Simulation summary

Crystal	Symmetry	System	Theory	Remark	Calculated VBM–CBM gap [eV]	measured
hexagonal CuSnBi	No. 186	-	DFT-r2SCAN	-	0.0	-
tetragonal Ga5P3As2	No. 119	-	LAK	-	2.0	GaAs0.4P0.6 (alloy, F-43m): band gap 2.1 eV (300 K)
AuGaTe2	P1	+0.5% biaxial strain in the (001) plane	HSE06+D3(BJ)	-	0.9	-
wurtzite CdSe	No. 186	-	PBEsol+D3	-	0.6	band gap 1.75 eV (n-type)
Ti4TaNbMo6	Cm	-	DFT-PBEsol	-	0.0	-
SrYAu2Cu2	P-3m1	-	WC	-	0.0	-
tetragonal Zr2N2O	No. 139	under biaxial strain of +1.6% in the (001) plane	r2SCAN0	-	3.6	-
tetragonal TaNbCo6Al4	No. 139	-	HSEsol	-	0.0	-
trigonal Ga9NAs8	No. 157	+2.4% (10-10) biaxial strain, out-of-plane dimension fixed	DFT-PBEsol	-	0.0	-
beta-BaZrP2O8	-	-	DFT-r2SCAN	doubtful: two programs disagree under PBEsol	4.5	-
Ga2AlN3	I-4m2	at 5 GPa	DFT (LDA)	-	2.8	Ga2AlN3 (alloy, P63mc): band gap 4.09 eV (film, photoluminescence peak)
Lu2Ge2O7	C2/m	on the lattice of Sc2Ge2O7	DFT-HSE06	-	6.2	-
rhombohedral MoB3	No. 166	under biaxial strain of +1.6% in the (0001) plane	PBEsol+DMFT	-	0.0	-
trigonal BaAu2AgZn2	No. 164	-	HSEsol	-	0.0	-
tetragonal IrCuAl6	No. 123	-	DFT-HSE06	-	0.0	-
monoclinic Nb5Ga	No. 10	[100] axis strained uniaxially by +0.75%	DFT-PBEsol	doubtful: it relaxed to a cell whose proportions differ from the given one's by over 8%	0.0	-
AlB4N5	R3m	at 10 GPa	GFN1-xTB (tight binding)	-	1.1	-
ScInN2	P4mm	-	M06-SX	-	1.8	-
rhombohedral AuSbSe2	No. 166	-	M05	-	1.6	-
tetragonal Sr2MnO2Cl2	No. 139	under uniaxial strain of +1.6% in the [001] direction, other dimensions fixed	DFT-HSE06	-	1.3	-
trigonal CsK2Cl3	No. 164	-	DFT-PBEsol	-	4.9	-
PbMgSnS3	P3m1	-	DFT-HSE06	-	0.5	-
rhombohedral Ga7P2Bi2Sb3	No. 160	-	DFT-PBEsol	-	0.0	-
monoclinic PbSi2Ge	No. 8	-	DFT-HSE06	-	0.0	-